Formula, Symmetry, Case, Functional, Remark, Result, measured
hexagonal Ir3 Ti4, "P6₃/m, No. 176", "neutral C interstitial (Cᵢ), 28-atom cell, Ti-rich", DFT (PBEsol), -, E_f -1.17 eV, -
Heusler NbNi₂Ga, -, -, DFT (r2SCAN), -, cell parameter a 5.932 Å; density ρ 8.911 g cm⁻³; mean nearest-neighbour (NN) spacing 2.569 Å; smallest interatomic separation 2.569 Å, a = 5.956 Å (experimental value quoted from Waki et al.)
monoclinic Al5 Co2 Rh2 Ru1, "Cm, No. 8", "(010) face, 4.1 Å film", hybrid DFT (HSE06), -, density of states within about 0.2 eV of the Fermi energy 0.322 states/eV per atom; spin polarization near E_F 14.77 %; maximum local spin moment 1.865 Bohr magnetons, -
rhombohedral Mg1 O6 W1 Zn2, "R3, No. 146", "In atom occupying a Zn lattice site (In_Zn) (3-fold site), 1 in 8", DD-r²SCANH, -, calculated widest gap in the density of states around E_F 3.541 eV; total magnetization of the cell 1 Bohr magnetons; maximum local spin moment 0.180 Bohr magnetons, -
tetragonal At2 Cl2 Cs2 Sn1, "I4/mmm, No. 139", -, hybrid DFT (HSE06), -, formation energy -1.54 eV per atom, -
MgSnSi2O6, R3, "sheet, 2 layers", DFT-LDA, doubtful, hole conductivity effective mass (directional harmonic mean) 8.890 m0, -
rhombohedral Al2 Ba1 Pt1, "R3m, No. 160", -, v2-sregTM, -, density of states within about 0.4 eV of the Fermi energy 0.679 states/eV per atom, -
hexagonal Al1 Cu3, "P6₃/mmc, No. 194", -, DFT-LDA, -, density of states within about 0.4 eV of the Fermi energy 0.302 states/eV per atom, -
hexagonal Al1 Fe3 Sc2, "P6₃/mmc, No. 194", -, hybrid DFT (HSE06), -, density of states within about 0.4 eV of the Fermi energy 0.518 states/eV per atom; spin polarization near E_F -18.09 %; maximum local spin moment 2.727 Bohr magnetons, -
tetragonal C1 K1 O1, "I4/mmm, No. 139", -, hybrid DFT (HSE06), -, atomic volume 16.7 Å3/atom, -
B-Ta₂O₅, "C2/c, No. 15", "Cd atom occupying a Ta lattice site (Cd_Ta), 1 in 8", DFT (PBEsol), -, total magnetization of the cell 3 Bohr magnetons; maximum local spin moment 0.893 Bohr magnetons, -
GaAl4N5, I4/m, "(110) surface, 4.6 Å film", DFT-LDA, -, ionisation energy 5.36 eV, -
InAl3As3Sb, Cm, "(010) surface, 8.3 Å film", hybrid DFT (HSE06), -, surface energy per unit area 0.64 J/m2, -
Rb5AgO2Te, P4/mmm, "Pb substituting for Ag, 1 in 4", DFT (r2SCAN), -, calculated widest gap in the density of states around E_F 0.763 eV; calculated E_gap (HOMO-LUMO) 0.763 eV, -
beta-InSe, -, "Nb atom occupying a Se lattice site (Nb_Se), 1 in 16", r²SCAN+rVV10, -, total magnetization of the cell 1 Bohr magnetons; maximum local spin moment 0.805 Bohr magnetons, -
TaTi2Sn2Se10, P3m1, "As substituting for Se (site 9 of 10), 1 in 30", TM, doubtful: it includes the strain energy of another functional's geometry, energy of substitution 1.38 eV, -
orthorhombic Au1 Sb1 Sn1, "Pbca, No. 61", "(001) face, 19.7 Å film", rMS-RPBEl, doubtful: it includes the strain energy of another functional's geometry, surface energy per unit area 0.50 J/m2, -
trigonal Al5 In1 N3 P3, "P3m1, No. 156", -, DFT (r2SCAN), -, density of states within about 0.4 eV of the Fermi energy 0.069 states/eV per atom, -
monoclinic Fe1 Ir2, "P2₁/m, No. 11", -, hybrid DFT (HSE06), -, density of states within about 0.4 eV of the Fermi energy 0.586 states/eV per atom; maximum local spin moment 3.456 Bohr magnetons, -
tetragonal Cu8 P8 Pr1 Y3, "I4mm, No. 107", -, PET-OMat-S (machine-learned potential), -, VRH shear modulus G 33.32 GPa; polycrystalline Young's modulus (Hill) 90.43 GPa; highest phonon frequency at q = 0 for the cell used in the calculation 373.6 cm^-1; mixing energy relative to YCu₂P₂ and PrCu₂P₂ in the P4/nmm structure 1.513 meV atom⁻¹; Hill-averaged Poisson ratio 0.357; longitudinal acoustic velocity (polycrystalline average) 4.974 km s⁻¹, -
tetragonal Cu2 Pr1 Sn2, "P4/nmm, No. 129", -, DFT (PBEsol), -, density of states within about 0.2 eV of the Fermi energy 1.883 states/eV per atom; spin polarization near E_F 79.69 %; maximum local spin moment 2.138 Bohr magnetons, -
Pt2Ni3, I4/mmm, "(110) surface, 5.7 Å film", DFT (r2SCAN), -, mean nearest-neighbour (NN) spacing 2.441 Å; geometric slab thickness excluding atomic radii 3.849 Å; smallest interatomic separation 2.348 Å, -
BeCN2, -, "(100) film, about 9 Å thick (on the ordered crystal's own axes), with Si for the outermost C", DFT (PBEsol), -, ionisation energy 5.06 eV, -
monoclinic Au1 Cd1 Zr2, "P2₁/m, No. 11", -, DFT (PBEsol), -, formation energy -0.33 eV per atom, -